Computed values

SnSi4C [Imm2, orthorhombic] (P = 8 GPa) was studied in OFR2, where its DOS within ~0.2 eV of EF equals 0.225 states/eV per atom.
the magnesium cadmium zinc selenide MgCd2Zn3Se6 [P3m1, trigonal] (keeping the MgCd2Zn3S6 lattice) was studied in B3LYP, where its calculated direct band gap equals 2.391 eV.
InSbS4 [P2/m] (-0.5% uniaxial strain along [010]) was studied in rVV10, where its average volume per atom equals 23.4 A^3/atom.
intermetallic HfTiIr2 [Imma, orthorhombic] was studied in optB88-vdW, where its DOS within ~0.4 eV of EF equals 0.758 states/eV per atom.
the manganese tin fluoride MnSnF6 [R-3, rhombohedral] was studied in r2SCAN+rVV10 (remark: not the ground state), where its maximum site-projected spin moment equals 4.431 Bohr magnetons.
Within SOGGA, the copper mercury arsenide CuHgAs [P6_3mc, hexagonal] (remark: without LO-TO splitting) is found to have a highest Γ-point phonon frequency of 207 1/cm.
rock-salt rubidium chloride [Fm-3m, cubic] was studied in LDA, where its average volume per atom equals 32.6 A^3/atom. Experimentally, it has a volume of 35.63 Å³/atom (diffraction).
intermetallic AgAl5 [P-3m1, trigonal] was studied in PBEsol, where its average volume per atom equals 16.2 A^3/atom.